Simulation summary

Task: estimate the r2SCAN+D4+SOC result for copper(I) telluride (Cu2Te) (#63) (+2% biaxial strain parallel to (010), zero out-of-plane strain).
Answer: DOS within ~0.2 eV of E_F 0.414 states/eV per atom, E(ε) − E(0) 2.982 meV atom⁻¹ and average in-plane stress (tensile positive) 1.155 GPa

Q: What does LDA give for Ti2TaAl3 (Cmmm) (-3.6% uniaxial strain along [100])?
A: The DOS within ~0.2 eV of E_F is 0.714 states/eV per atom.

Q: What does PET-OMat-S (machine-learned potential) give for Ni3Cu7 (C2/m) (+3% biaxial strain in the (010) plane)?
A: The cell volume per atom is 11.6 Å³/atom.

Task: estimate the rev-vdW-DF2 result for PdO2F5 (#1) (uniaxially strained by -1.2% along [001]).
Answer: DOS within ~0.2 eV of E_F 0.691 states/eV per atom, E(ε) − E(0) 0.095 meV atom⁻¹ and axial stress under uniaxial loading (tensile positive) -0.303 GPa

Q: What does PBEsol give for BaSrCa2As2O (#107)?
A: The cell volume per atom is 25.1 Å³/atom.

Q: What does r2SCAN-L give for GaSe (I4/mmm)?
A: The calculated bandgap is 0.00 eV.
In the lab, GaSe (P-6m2) shows a band gap of 2.03 eV (300 K, quoted from Bube 1960).

Task: estimate the MACE-MPA-0 (machine-learned potential) result for ZrGeSiN4 (Imma) (+0.5% biaxial strain in the (001) plane).
Answer: E(ε) − E(0) 0.516 meV atom⁻¹ and average in-plane stress (tensile positive) 1.519 GPa

Q: What does rev-vdW-DF2 give for TiSeS4 (#10)?
A: The strong-absorption edge at α = 10 × 10⁴ cm⁻¹ is 0.953 eV, the optical reflectivity at a wavelength of 589 nm is 41.17 %, the real part of the complex refractive index at 589 nm is 3.544, the optical extinction coefficient at a wavelength of 589 nm is 1.857, the real part of the complex refractive index at 193 nm is 0.644 and the optical extinction coefficient at a wavelength of 193 nm is 1.690.